Calculated properties

BiI$_5$K$_2$O$_{15}$ (space group Aem2) by r2SCAN meta-GGA -> V/N 17 Å3/atom [experiment: volume = 16.98 Å³/atom (298 K, diffraction)]
C$_{18}$H$_{17}$ClN$_2$O$_2$ (space group P$\bar{1}$) by r2SCAN+rVV10 -> hole effective mass m$_h$* at 14° from [010] 9.2 m0, m$_h$* (14° from c*) 49 m0
ZrTiAs$_2$ (zirconium titanium arsenide) (space group P6$_3$mc) by r2SCAN meta-GGA -> reflection dip wavelength λ$_{dip}$ 470 nm, R$_{min}$ at the reflectivity dip 41 %
C$_{10}$H$_{20}$MoN$_2$O$_2$ (space group P$\bar{1}$) by r2SCAN+rVV10 -> effective mass of electrons 46.00 m0
intermetallic PtAgSn$_2$ (space group P$\bar{3}$m1) by r2SCAN meta-GGA -> reflectivity for light of wavelength 450 nm 66 %, reflectivity for light of wavelength 550 nm 70 %, reflectivity for light of wavelength 633 nm 69 %, reflectivity for light of wavelength 650 nm 69 %
intermetallic CaLaZnAl (space group F$\bar{4}$3m) by r2SCAN meta-GGA -> avg. Bader charge (Ca) 1.31 e, avg. Bader charge (La) 1.12 e, avg. Bader charge (Zn) -0.98 e, avg. Bader charge (Al) -1.46 e
calciotantite (CaO$_{11}$Ta$_4$) by GW (G₀W₀@r2SCAN) -> calculated minimum vertical gap between the valence and conduction bands 5.57 eV, Z factor at the valence band edge 0.77, quasiparticle weight at the conduction band minimum 0.80, calculated band gap including spin-orbit coupling 5.26 eV, calculated SOC-corrected minimum direct gap 5.45 eV [experiment: band gap = 4.5 eV (optical transmission), band gap = 4.4 eV (powder)]
Rh$_4$Sn$_3$P (rhodium tin phosphide) (space group Pm) by r2SCAN meta-GGA -> reflectivity for light of wavelength 450 nm 46 %, reflectivity for light of wavelength 550 nm 51 %, reflectivity for light of wavelength 633 nm 52 %, reflectivity for light of wavelength 650 nm 52 %